## RbKCa2P2 (space group P4mm)
r²SCAN results
cell length a: 5.039 Å
lattice parameter c: 7.617 Å
theoretical density: 2.290 g/cm3
average nearest-neighbor distance: 3.034 Å

## orthorhombic Cu6SnWSe4S4 (space group Imm2), +2.4% biaxial strain in the (010) plane, other dimensions held
HSE results
theoretical E_g^dir: 1.319 eV
strain energy E_s: 8.750 meV atom⁻¹
average of the two in-plane principal stresses (tension taken as positive): 2.558 GPa

## trigonal Ti2SnS2Se4 (space group P3m1)
rVV10 results
softest optical mode frequency at q = 0 (negative if unstable): 20.57 cm⁻¹

## rhombohedral Zr5SiN8 (space group R-3m)
PBE0 results
arithmetic mean of the Voigt and Reuss shear moduli: 79.94 GPa
aggregate Young's modulus Y (VRH): 214.1 GPa
largest normal-mode wavenumber at the simulation cell's Brillouin-zone center: 837.8 cm⁻¹
ν_H: 0.339
longitudinal sound speed in the polycrystalline material: 7.650 km/s
shear sound speed (polycrystalline): 3.773 km/s

## α-V2O5
MACE-MPA-0+D3(BJ) (machine-learned potential) results
V/N: 13.1 Å3/atom
lab value: volume = 12.80 Å³/atom (292 K, diffraction)

## SrCu2Ga (space group R-3m)
GGA-PBEsol results
V/N: 20.3 Å3/atom
lab value: volume = 20.96 Å³/atom (diffraction)

## MgTe (space group R3m), +0.5% biaxial strain in the (0001) plane
HSE results
theoretical E_g^dir: 3.206 eV
lab value: unstrained MgTe (F-43m): band gap = 3.5 eV (quoted in the Experimental column of Table 1)

## monoclinic strontium scandium indium oxide (Sr2Sc3InO8) (space group Cm)
r²SCAN results
theoretical density: 5.127 g/cm3
average nearest-neighbor distance: 2.154 Å
cell length a: 10.50 Å
lattice parameter b: 3.203 Å
lattice parameter c: 10.65 Å
∠(a, c) of the conventional cell: 90.20 deg

## hexagonal barium silver copper antimonide (Ba2AgCuSb2) (space group P-6m2)
HSE results
remark: without LO-TO splitting
highest Γ-point phonon frequency: 161 cm⁻¹

## orthorhombic Hf-Nb-Mo compound HfNb2Mo3 (space group Cmmm), on the lattice of TaNb2Mo3
GGA-PBEsol results
λ: 0.713
mean free path of electrons at 300 K: 6.940 nm

## RbCaSbI6 (space group P312)
MACE-MPA-0 (machine-learned potential) results
heat of formation: -1.21 eV per atom

## rhombohedral ordered Cd0.75Zn0.25Se (space group R3m)
GGA-PBEsol results
V/N: 26.6 Å3/atom